Simulation summary

Compound & Space group & Case & Method & Remark & Result & measured \\
\hline
LiSn$_{2}$BiSe$_{4}$ (lithium tin bismuth selenide) & P2/m & neutral Li antisite on the Bi site (Li$_\text{Bi}$), pure-element reservoirs, 32-atom supercell & PBEsol & - & formation energy E$_{f}$ -1.0 eV & - \\
AgAlS$_{2}$ (silver aluminum sulfide) & R$\bar{3}$m & (10$\bar{1}$0)-oriented surface, 10.1-Å-thick slab & HSE06 & - & calculated bandgap 0.2 eV & bulk AgAlS2 (I-42d): band gap 3.13 eV (single crystal, room-temperature gap) \\
PbAl$_{2}$TiO$_{6}$ (lead aluminum titanium oxide) & C2/c & - & HSE06 & - & calculated bandgap 4.9 eV & - \\
PtNiCu2Al6 & Cm & - & PET-OMat-S (machine-learned potential) & - & G$_{VRH}$ 69.97 GPa; Hill-averaged Young's modulus 175.8 GPa; Poisson's ratio (Hill) 0.256; longitudinal acoustic velocity (polycrystalline average) 5.960 km/s; transverse acoustic velocity v$_{T}$ in polycrystalline form 3.413 km/s; Debye temperature from elastic constants 457.7 K & - \\
intermetallic NbPt$_{6}$Ni$_{2}$ & C2/m & (001)-oriented surface, 11.5-Å-thick slab & WC & - & work function Φ 5.0 eV & - \\
intermetallic Ca$_{2}$PtAu & P2$_{1}$/m & - & MS0 & - & density of states within about 0.2 eV of the Fermi energy 0.323 states/eV per atom & - \\
Zr3FeAl3Si2 & P-62m & - & HSE06 & - & density of states within about 0.2 eV of the Fermi energy 0.436 states/eV per atom & - \\
MgMnIn4Se8 & R3m & - & SCAN+rVV10 & doubtful: it includes the strain energy of another functional's geometry & formation energy from the elements -0.7 eV/atom & - \\
Sn$_{2}$Ge$_{2}$SSe$_{7}$ & Pm & neutral H interstitial defect (H$_\text{i}$), calculated in a cell of 24 atoms & HSE06+D3(BJ) & - & calculated largest energy gap near the Fermi level 0.587 eV; calculated energy of the lowest unoccupied state relative to the highest occupied state 0.000 eV & - \\
Li$_{2}$TlAsI$_{6}$ & R$\bar{3}$ & (11$\bar{2}$0)-oriented surface, 10.8-Å-thick slab & MS0 & - & ionization energy 6.3 eV & - \\
intermetallic NbW$_{2}$MoCo$_{8}$ & P3m1 & neutral vacant W site (Vac$_\text{W}$) (next to 12 Co, 1 Mo and 3 W), pure-element reservoirs, 36-atom supercell & PBEsol & - & formation energy E$_{f}$ 3.3 eV & - \\
Hf$_{4}$Co$_{7}$Ge$_{6}$ (hafnium cobalt germanide) & Im$\bar{3}$m & Ni-on-Ge substitution (Ni$_\text{Ge}$), sublattice concentration 1/12 & PBEsol & - & density of states within about 0.4 eV of the Fermi energy 0.503 states/eV per atom & - \\
ZrTiMo$_{2}$C$_{4}$ (zirconium titanium molybdenum carbide) & C2/m & (010)-oriented surface, 6.2-Å-thick slab & r2SCAN & - & work function Φ 3.7 eV & - \\
K2ScRuO6 & Fm-3m & La substituting for Sc, 1 in 4 & PET-OMAD-S (machine-learned potential) & - & substitution energy 4.2 eV & - \\
Pb$_{6}$SSe$_{4}$Te & P1 & neutral Li interstitial defect (Li$_\text{i}$), calculated in a cell of 36 atoms & PBEsol & - & maximum host-atom displacement Δr$_{max}$ 0.384 angstrom & - \\
intermetallic ZrAuGa$_{2}$ & P4/mmm & Cd-on-Ga substitution (Cd$_\text{Ga}$), sublattice concentration 1/16 & r2SCAN & doubtful & substitution energy 0.6 eV & - \\